ScMo$_2$Si$_2$ (P4/mbm); PET-MAD-S 1.6 (machine-learned potential); volume: 15.2 Å^3/atom
iron(III) tantalate (F222); HSE06; volume: 12.3 Å^3/atom
Cs$_2$PdF$_3$Cl (Amm2); HSE06; volume: 27.4 Å^3/atom
SrNi$_2$SiGe (Fmm2); HSE03; volume: 17.3 Å^3/atom
K$_2$NbRuO$_6$ (Fm$\bar{3}$m); MACE-MPA-0 (machine-learned potential); volume: 12.8 Å^3/atom
zinc selenide; GGA-PBEsol; volume: 22.4 Å^3/atom; vs measured: volume 22.76 Å³/atom (diffraction)
Pd$_2$Al (Cmc2$_1$); LDA; volume: 14.3 Å^3/atom
PtS (P42/mmc); LDA; volume: 18.0 Å^3/atom; vs measured: volume 18.36 Å³/atom (diffraction)
Li$_2$CaOS (P4/mmm); BLYP; volume: 15.1 Å^3/atom
trichromium silicide (Fm$\bar{3}$m); LDA (remark: doubtful); volume: 10.9 Å^3/atom; vs measured: Cr3Si (Pm-3n): volume 11.81 Å³/atom (diffraction)
tetragonal perovskite potassium niobate; GGA-PBEsol; volume: 12.8 Å^3/atom; vs measured: volume 12.98 Å³/atom (diffraction)
Cd2Zn2SeTe3 (P-4m2); LDA; volume: 28.3 Å^3/atom
layered antiperovskite Li7O2Br3 (I4/mmm); vdW-DF3-opt1; volume: 13.7 Å^3/atom; vs measured: volume 14.66 Å³/atom (diffraction)
CsAuCaTe$_2$ (Cmme); r²SCAN+rVV10; volume: 38.4 Å^3/atom
Cs$_5$AuO$_2$S (P4/mmm); LAK; volume: 37.8 Å^3/atom
titanium monosulfide (Cmcm); MACE-MPA-0 (machine-learned potential); volume: 14.8 Å^3/atom; vs measured: TiS (R-3m): volume 14.86 Å³/atom (diffraction)
Mg2SiO4 (Fd-3m), +1.5% uniaxial strain along [111]; LDA; volume: 9.2 Å^3/atom; vs measured: unstrained Mg2SiO4 (Fd-3m): volume 9.36 Å³/atom (diffraction)
CdGa$_4$Bi$_4$Se (R3m); LDA; volume: 30.0 Å^3/atom
AgCuAl$_6$ (Fm$\bar{3}$m); GGA-PBEsol; volume: 15.6 Å^3/atom
molybdenum dinitride (P6$_3$/mmc), +0.8% uniaxial deformation along [1$\bar{1}$00]; LDA; volume: 9.3 Å^3/atom
Ti$_2$Pt$_2$NiCuAl$_2$ (P$\bar{4}$m2), pressure: 10 GPa; r²SCAN; volume: 13.4 Å^3/atom
MoGaB$_4$ (Immm); GGA-PBEsol; volume: 8.9 Å^3/atom
YAgSeS (P3m1); AM05; volume: 23.8 Å^3/atom
RhAsO4 (Cmmm); PET-OMat-S (machine-learned potential); volume: 10.4 Å^3/atom
Nb$_4$AsP$_3$ (C2); r²SCAN; volume: 16.4 Å^3/atom
Ag$_2$Au$_2$SnPbO$_4$ (C2); r²SCAN; volume: 17.4 Å^3/atom
Cd$_4$Al (Immm); r²SCAN; volume: 20.9 Å^3/atom
K$_4$Pd$_2$S$_3$O$_3$ (Cm); SevenNet-l3i5 (machine-learned potential); volume: 20.1 Å^3/atom
TiHf4AlC2 (P-6m2); HSE06; volume: 16.7 Å^3/atom
Ti$_3$N (P6$_3$22); r²SCAN; volume: 13.8 Å^3/atom
Mg$_2$Zn$_2$STe$_3$ (Pmm2), +2% uniaxial deformation along [100]; LDA; volume: 27.6 Å^3/atom
Na$_2$PbGeSe$_4$ (Cm); r²SCAN; volume: 25.6 Å^3/atom